DFT results

Crystal	Symmetry	Theory	Remark	Volume [Å³ per atom]	expt.
ordered GaP0.5As0.5	P3m1	SevenNet-l3i5 (machine-learned potential)	-	22.2	-
ferroelectric LiNbO3	R3c	DFT (PBE)	-	10.9	volume 10.62 Å³/atom (293 K, diffraction)
α-cristobalite SiO2	P41212	Vashishta (force field)	-	13.5	volume 14.36 Å³/atom (301 K, diffraction)
ordered In0.5Ga0.5N	Pmn21	GFN1-xTB (tight binding)	-	14.9	-
Sb2Te3	Immm	PET-OMat-S (machine-learned potential)	-	32.7	Sb2Te3 (R-3m): volume 31.97 Å³/atom (302 K, diffraction)
NbW4	I4/mmm	PET-OMAD-S (machine-learned potential)	-	16.0	-
rock-salt ScN	Fm-3m	r2SCAN meta-GGA	-	11.5	volume 11.39 Å³/atom (diffraction)
AsBrZn2	P2	DFT (PBEsol)	-	22.5	-
ZrSiO4	I41/amd	DFT-LDA	-	10.7	volume 10.97 Å³/atom (diffraction)
CN2Nb2Ta	Amm2	r2SCAN meta-GGA	-	11.0	-
BaSrZr2O6	I-42m	rigid-ion Morse (force field)	-	14.5	-
Pt4Te5S3	P3m1	r2SCAN+D3(BJ)	-	22.3	-
AlB2-type B2Hf	P6/mmm	PET-OMAD-S (machine-learned potential)	-	9.8	volume 9.90 Å³/atom (diffraction)
O3SrTi	P4mm	PBEsol+U	doubtful	12.0	O3SrTi (Pm-3m): volume 11.85 Å³/atom (diffraction)
ordered GeSe0.5S0.5	Pm	rev-vdW-DF2	-	22.7	-
ordered Si0.5Ge0.5	Pmma	DFT (PBE)	-	22.1	-
ordered Sn0.25Si0.75	P3m1	DFT (PBE)	-	24.0	-
ordered Hf0.5Ti0.5VO4	C222	PET-OMat-S (machine-learned potential)	-	12.2	-
TaTi2W3	P3m1	PET-OMAD-S (machine-learned potential)	-	16.0	-
fluorite-type PtSn2	Fm-3m	MACE-MPA-0 (machine-learned potential)	-	23.5	volume 22.25 Å³/atom (diffraction)
Si3Ge	P-4m2	SevenNet-0 (machine-learned potential)	-	21.1	-
O4SnZn3	Cm	DFT (PBEsol)	-	13.1	-
AlAs3In2	P3m1	SevenNet-l3i5 (machine-learned potential)	-	27.6	-
Fe	Fm-3m	r2SCAN meta-GGA	doubtful	10.1	volume 11.58 Å³/atom (diffraction)
InGa3B2P6	C2	DFT (PBEsol)	-	17.5	-
AlInO3	R3c	SevenNet-l3i5+D3(BJ) (machine-learned potential)	-	10.3	-
ClFNa2	P4/mmm	DFT (PBEsol)	-	18.1	-
Mg2OS	P4/mmm	DFT (PBEsol)	-	13.8	-
CaF2-type NiSi2	-	r2SCAN meta-GGA	-	13.0	volume 13.17 Å³/atom (diffraction)
AlAs6Ga3In2	Cm	PET-MAD-S 1.6 (machine-learned potential)	-	24.6	-
ordered ZnS0.5Se0.5	Pmc21	Stillinger-Weber (force field)	-	21.5	-
In2AsSb	P3m1	r2SCAN meta-GGA	-	31.8	-